DFT results

NdAu3In3 (Pmmn, #59), (121) slab | r²SCAN | vacuum work function: 4.08 eV
Hf2Co (Fd-3m, #227), (311) slab, nonmagnetic calculation | r²SCAN | specific surface energy: 2.12 J m-2
černýite (CCdTS) | r²SCAN | heat of formation: -0.53 eV per atom
Bi2Ru2O7 (Fd-3m), (110) surface | r²SCAN | vacuum work function: 4.58 eV
BWO (C2/m, #12) | HSE | calculated Eg (direct): 3.38 eV
ZnBeTe2 (P-4m2, #115) | r²SCAN | volume per atom: 25.5 Å³/atom
Mg2AlCr3S8 (R-3m) | HSE | calculated band gap Eg: 2.84 eV
La5SbTe5 (C2/m, #12) | r2SCAN+rVV10 | G: 24.7 GPa | Young modulus: 63 GPa
Au2BrCl3 (P-1, #2), (100) slab | r2SCAN+rVV10 | specific surface energy: 0.21 J m-2
SrBi2Mo4O16 (C2/c, #15) | r2SCAN+rVV10 | G: 30 GPa | Young modulus: 78 GPa
Rb2Pb2O3 (I213, #199) | r2SCAN+rVV10 | G: 14 GPa | Young modulus: 35 GPa
Sr3Ni4In4 (I-43m, #217) | LDA | G: 31 GPa | Young modulus: 81 GPa
vivianite (Fe3(PO4)2·8H2O) | r2SCAN+U+rVV10 | ρ: 2.79 g cm⁻³ | formation energy with respect to competing phases: -2 meV/atom [measured: density 2.68 g/cm³ (vivianite, measured specific gravity)]
Cu2CdGeTe3Se (Cm, #8), (001) slab | r²SCAN (remark: may be polar) | specific surface energy: 0.77 J m-2
Na5Hf2F13 (C2/m) | r²SCAN | magnetic moment: 0.00 μ_B/atom
ScSe5 (P-1, #2) | r²SCAN | G: 10 GPa | Young modulus: 25 GPa
IrGe (Pnma, #62) | r²SCAN | calculated band gap Eg: 0.00 eV [measured: band gap 0 eV (a metal, no gap)]
Ga2Ge2O7 (P21/c, #14) | r²SCAN | ε∞ (r2SCAN): 3.37
NaGdTi2O6 (Pmn21) | r2SCAN+U | B0: 174 GPa
Ag2Al5 (R-3m, #166), (10-17) slab | r²SCAN | vacuum work function: 4.18 eV
FeGa2Se4 (P-42m, #111) | r²SCAN | calculated band gap Eg: 0.61 eV
Sr3Sc4O9 (R3, #146) | r²SCAN | volume per atom: 13.7 Å³/atom
Ag3Au5 (Cmmm, #65) | r²SCAN | G: 25 GPa | Young modulus: 71 GPa
KMgPO4·6H2O (P21, #4) | r2SCAN+rVV10 | magnetic moment: 0.00 μ_B/atom
gadolinium chromite (Pnma, #62) | r2SCAN+U (remark: the magnetic order is undecided) | magnetic moment: 0.00 μ_B/atom
Ni4Au2Si7 (C2/m), (40-1) surface, no spin | r²SCAN | vacuum work function: 4.78 eV
Na3AlTe3 (P21/c, #14) | r2SCAN+rVV10 | volume per atom: 30.6 Å³/atom [measured: volume 31.50 Å³/atom (diffraction)]
GaSI (Pnnm) | optB86b-vdW | magnetic moment: 0.00 μ_B/atom
LiHf2H6 (Immm, #71) | r²SCAN | ρ: 8.09 g cm⁻³ | formation energy with respect to competing phases: -2 meV/atom | cohesive energy Ec: 3.65 eV per atom | electronic density of states at the Fermi level N(EF): 0.17 per eV per atom
dolomite-type SrSn(BO3)2 (R-3, #148), (01-12) slab | r²SCAN | specific surface energy: 0.88 J m-2
L12 Mn3Sb, (100) slab | r²SCAN | specific surface energy: 1.08 J m-2
MnAl2Si (P63/mmc, #194), (20-21) slab | r²SCAN | specific surface energy: 1.54 J m-2